DFT results

According to DFT-LDA, brownmillerite-type Sr₂Co₂O₅ (space group Ima2) has a V/N of 12.0 Å3/atom. Measurements on it find a volume of 13.36 Å³/atom (diffraction).